Calculated properties

* CaV2O(PO4)2 (Pnma): r²SCAN+U incompressibility 100 GPa
* Mg₂HgCdSe₄ (I4̄2m): G0W0@r²SCAN (with r²SCAN's spin-orbit coupling added) calculated lowest direct energy gap at the G0W0 level including spin–orbit interaction 2.28 eV, calculated energy of the minimum direct gap above Eg in G₀W₀ with SO coupling 0.00 eV
* Ag2In2GeS6 (Cc): r²SCAN+rVV10 theoretical density 4.67 g/cm3, E_hull (compound itself excluded from the hull) -1 meV per atom, cohesion energy 3.63 eV/atom; vs lab value: density = 4.653 g/cm³ (monoclinic, calculated from X-ray cell)
* Ti2MoAu (P4/mmm): r²SCAN shear modulus 46 GPa, modulus of elasticity in tension 127 GPa
* chromium(III) tantalate (CrTaO₄) (I4₁md): HSE calculated direct gap Eg^dir 3.78 eV; vs lab value: CrTaO4 (alloy, P42/mnm): band gap = 2.82 eV (UV-vis diffuse reflectance)
* Zr₂Se (Pnnm): r²SCAN+rVV10 theoretical density 7.21 g/cm3, E_hull (compound itself excluded from the hull) -16 meV per atom, cohesion energy 5.98 eV/atom, density of states at the Fermi level 0.59 per eV per atom
* Ba₄Sb₂O (I4mm): Boltzmann equation in r²SCAN+rVV10 relative coherence contribution to the lattice thermal conductivity at 300 K (dispersion-corrected r2SCAN) 8.30 %, anisotropy factor κ_lat(max)/κ_lat(min) at T = 300 K from the BTE with the r2SCAN meta-GGA 1.38, 300 K lattice thermal conductivity (LTC) in the lowest-κ direction from r2SCAN Boltzmann transport calculations 1.04 W/m·K, mean phonon Γ/ω (r2SCAN+vdW, 300 K) 3.7 %, lattice thermal conductivity (κxx + κyy + κzz)/3 at 300 K (r2SCAN, BTE) 1.30 W/m·K
* Ag4(SeO4)Te (P213): at 0 K, r²SCAN largest component of the clamped Pockels tensor 2.32 pm/V, best-direction ratio of clamped n³r to the dielectric constant along the field 3.68 pm/V, highest clamped EO figure of merit n³r 41.2 pm/V
* La₂Zn₅Sn (Cmcm): r²SCAN middle principal plasma frequency normalised by the highest 0.75, flat-surface absorptance averaged over the solar spectrum 43 %, daylight transmittance at a film thickness of 10 nm 21 %, negative of the ratio of the real to the imaginary part of the permittivity at 800 nm 0.00, reflectance (800 nm) 56 %, difference in reflectivity between polarization directions at a wavelength of 800 nm 9 points
* Zn₂Sn₂Sb₃P (C2): G0W0@r²SCAN G₀W₀ onset energy for fast impact ionization by hot electrons 4.04 eV, calculated G₀W₀ bandgap Eg entering the impact ionisation rates 0.57 eV, hole energy at the onset of rapid impact ionization from G₀W₀ 3.5 eV, G0W0 electron lifetime at 15 eV above the CBM 0.48 fs
* Mg₃Ir₂P₂ (Cmcm): r²SCAN magnetic moment per atom 0.00 Bohr magnetons per atom
* Tc₂Al (I4/mmm), (107) surface plane: GGA-PBEsol work function φ 4.19 eV
* Y₂OS₂ (P2₁/c): an optimally tuned hybrid (PBE-based) tuned fraction of short-range exact exchange 30.4 %, spread of the Wannier function used for tuning 2.24 Å²
* Ga₇AlSb₈ (F4̄3m): r²SCAN mean atomic volume 28.9 Å³ per atom
* CaCuSeF (P4/nmm): r²SCAN+rVV10 mean atomic volume 16.1 Å³ per atom
* Al₄C₂SeS (I4̄): r²SCAN aa component of the lattice thermal conductivity tensor at 300 K (BTE with r2SCAN force constants) 32.62 W/m·K, lattice thermal cond. κ_latt ∥ b (T = 300 K, r2SCAN, Boltzmann eq.) 32.62 W/m·K, c-axis lattice thermal conductivity at 300 K from the Boltzmann transport equation with r2SCAN 34.97 W/m·K, thermal-conductivity-weighted median phonon mean free path at 300 K from r2SCAN BTE calculations 160.5 nm, direction-averaged phonon thermal conductivity of the isotopically pure crystal at 300 K from the Boltzmann transport equation with r2SCAN 35.90 W/m·K, four-phonon scattering rate of heat-carrying phonons normalized to their total rate at 300 K (Boltzmann equation, r2SCAN functional) 3.6 %
* Ta₂NbC₂ (C2/c): the bands' velocities (r²SCAN, with PBEsol's spin-orbit correction) plasma energy ħω_p (r2SCAN) 4.19 eV
* Cd₂SeS (R3m): r²SCAN theoretical density 5.15 g/cm3, E_hull (compound itself excluded from the hull) 9 meV per atom, cohesion energy 2.68 eV/atom
* double perovskite Ca₂ScNbO₆: r²SCAN theoretical density 4.28 g/cm3, E_hull (compound itself excluded from the hull) -25 meV per atom, cohesion energy 6.59 eV/atom
* TiSn₂O₆ (P4₂/mnm): Boltzmann equation in the hybrid HSE06 HSE06 BTE fraction of phonon thermal conductivity arising from intermode tunneling at 300 K 2.73 %, κL,max/κL,min (HSE06, 300 K) 1.22, lowest principal lattice thermal conductivity κ_lat at T = 300 K with the HSE06 hybrid functional 17.16 W/m·K, mean relative phonon linewidth at 300 K (HSE06) 1.5 %, mean phonon thermal conductivity at 300 K from Boltzmann transport with the HSE06 hybrid functional 18.42 W/m·K
* Sb2Te3 (R-3m): HSE06+D3 mean atomic volume 30.4 Å³ per atom; vs lab value: volume = 31.97 Å³/atom (302 K, diffraction)
* CaZrV2O8 (I-4m2): DD-RSH-CAM with spin-orbit coupling calculated bandgap energy 5.35 eV
* Ti₅In₂Sn (I4/mmm): r²SCAN theoretical density 6.55 g/cm3, E_hull (compound itself excluded from the hull) 8 meV per atom, cohesion energy 4.23 eV/atom, density of states at the Fermi level 0.60 per eV per atom
* BiP₅ (P2₁): r²SCAN shear modulus 28 GPa, modulus of elasticity in tension 67 GPa